Computed values

According to r2SCAN meta-GGA, orthorhombic Ga$_3$Fe$_2$Sr in Cmcm has a volume per atom of 18.2 Å³/atom.

At the r2SCAN+rVV10 level, monoclinic Cs$_2$SiSe$_2$S in C2/m shows a volume per atom of 35.2 Å³/atom.

According to r2SCAN+rVV10, monoclinic ordered Ba$_{2.5}$Sr$_{0.5}$Bi$_2$ in C2/m has a volume per atom of 45.3 Å³/atom.

According to r2SCAN+rVV10, monoclinic AlCs$_6$Sb$_3$ in P2$_1$/m has a volume per atom of 43.5 Å³/atom. Experimentally, AlCs6Sb3 (P21/m) has a volume of 44.02 Å³/atom (diffraction).

At the r2SCAN+rVV10 level, monoclinic SnPuK$_2$S$_4$ in P2/m shows a volume per atom of 26.3 Å³/atom.

At the r2SCAN meta-GGA level, orthorhombic Rh$_2$NiY$_2$ in Immm shows a volume per atom of 18.9 Å³/atom.

According to r2SCAN meta-GGA, Sc5Co in C2/m has a volume per atom of 21.9 Å³/atom.

According to r2SCAN meta-GGA, orthorhombic Au$_{14}$CrGe in Amm2 has a volume per atom of 17.4 Å³/atom.